Compound, Space group, Case, Theory, Remark, Calculated bandgap [eV], observed
cubic WNi, Pm-3m, -, revPBE, -, 0.00, -
GeSi3, P-4m2, -1.6% biaxial strain in the (001) plane, r2SCAN, -, 0.37, -
trigonal CdMgSSe, P3m1, -, PBEsol, -, 1.60, -
VFeSb, F-43m, -, r2SCAN, "doubtful: a missing or small moment may come from starting with too little spin, or none", 0.62, -
trigonal InAlP2, P3m1, -4.5% isotropic strain within the (0001) plane, B3LYP, -, 2.21, "Al0.5In0.5P (alloy, F-43m): smallest direct gap 2.69 eV (film, 5 K)"
ceria (CeO2), -, -1% isotropic strain within the (001) plane, PBEsol+D3, -, 1.92, unstrained CeO2 (Fm-3m): band gap 3.2 eV (approximate value)
HfNiSi, F-43m, -, HSE06, -, 0.91, -
orthorhombic CsO, Immm, -, WC, -, 1.75, -
trigonal Sc3PtAu2, P-3m1, -, AM05, -, 0.00, -
alpha-MgH2, P42/mnm, -, GW (G0W0@PBE), -, 5.66, -
trigonal CaMg2Sb2, P-3m1, -, PBE0@PBE, -, 1.99, -
InN, -, under 15 GPa pressure, PBEsol+D3(BJ), -, 0.17, InN (P63mc) at ambient pressure: band gap 0.69 eV
trigonal InCuS2, P3m1, -, LDA, doubtful: the gap is so narrow that the bands may be crossed or inverted, 0.13, "InCuS2 (chalcopyrite, I-42d): band gap 1.53 eV (300 K)"
tetragonal Ti2NbCN2, I4/mmm, -, optB86b-vdW, -, 0.00, -
rorisite (CaFCl), P4/nmm, -, r2SCAN, -, 6.30, -
cubic AuAgLi2, Fm-3m, -, vdW-DF-cx, -, 0.00, -
rutile-type SiO2, -, under uniaxial strain of -3.6% in the [110] direction, GW (G0W0@PBE), -, 8.43, "unstrained SiO2 (P42/mnm): optical gap 8.75 eV (single crystal, 290 K, optical absorption threshold)"
NaCl-type CaSe, -, "(001) biaxial strain, ε_∥ = -3%, ε_⊥ = 0", GW (G0W0@PBE), -, 3.33, unstrained CaSe (Fm-3m): band gap 3.85 eV
InP, -, under 4 GPa pressure, r2SCANh, -, 1.93, InP (F-43m) at ambient pressure: band gap 1.29 eV (298 K)
zinc-blende ZnO, -, +1.5% isotropic strain within the (001) plane, HSE06, -, 2.32, "unstrained ZnO (zinc blende, F-43m): band gap 3.27 eV"
hexagonal TiWTaC, P-6m2, -, r2SCAN, -, 0.00, -
B1 RbI, -, under 4 GPa pressure, PBEsol, -, 4.20, "RbI (rocksalt, Fm-3m) at ambient pressure: band gap 6.1 eV"
2H-SiC, P6_3mc, +4.5% isotropic strain within the (10-10) plane, HSE06@PBE, -, 2.83, "unstrained SiC (2H, P63mc): band gap 3.2 eV"
cubic TaNbAl2, Fm-3m, -, WC, -, 0.00, -
tetragonal K4TeSe, P4/mmm, -, PBE0@PBE, -, 3.54, -
tetragonal NiZn3, P4/mmm, cell parameters taken from NiCu3, PBEsol, -, 0.00, -
fluorite-type NbH2, Fm-3m, under uniaxial strain of +2.4% in the [001] direction, r2SCAN, -, 0.00, -
cubic ZnS, F-43m, cell parameters taken from ZnSe, GW (G0W0@PBE), -, 2.62, "unstrained ZnS (β, F-43m): band gap 3.6 eV (0 K)"
orthorhombic Sc2InN3, Immm, -, HSE06, -, 2.25, -
trigonal TaHf2C3, P-3m1, -, LDA, -, 0.00, -
tetragonal ScInN2, P4/mmm, shear strain of +5.4% between the [001] and [110] directions, PBE, -, 0.39, -
wurtzite MgSe, P63mc, -2% biaxial strain in the (0001) plane, PBE0@PBE, -, 4.34, "unstrained MgSe (zinc blende, F-43m): band gap 4.05 eV (300 K)"